First-principles data

Ni2In-type MnFeGe [P6₃/mmc, hexagonal], uniaxially strained by +1% along [11̄00]; r²SCAN; unit-cell edge length a 4.194 angstrom; c 5.233 angstrom; density 7.769 g/cc; nearest-neighbor distance averaged over all atoms 2.439 angstrom; longest center-to-vertex distance in the Mn coordination polyhedron 2.905 angstrom; mean transverse strain ε_trans -1.523 % [lab value: unstrained MnFeGe (MnGeNi type, hexagonal, P63/mmc): a = 4.104, c = 5.223 Å]
orthorhombic Cr₂C [Fddd, orthorhombic]; MGGAC; mean density of states in a window of roughly ±0.4 eV centred on EF 0.739 states/eV per atom
Pt3Sn [Pmmn]; r²SCAN; formation energy per atom -0.29 eV/atom [lab value: Pt3Sn (Pm-3m): formation enthalpy -200 kJ/mol, or -0.52 eV per atom (give or take 0.022, at 298 K, by direct calorimetry)]
monoclinic Cu₂HgGeSeTe₃ [Cm, monoclinic]; HSE06 (remark: doubtful); theoretical smallest direct gap 0.365 eV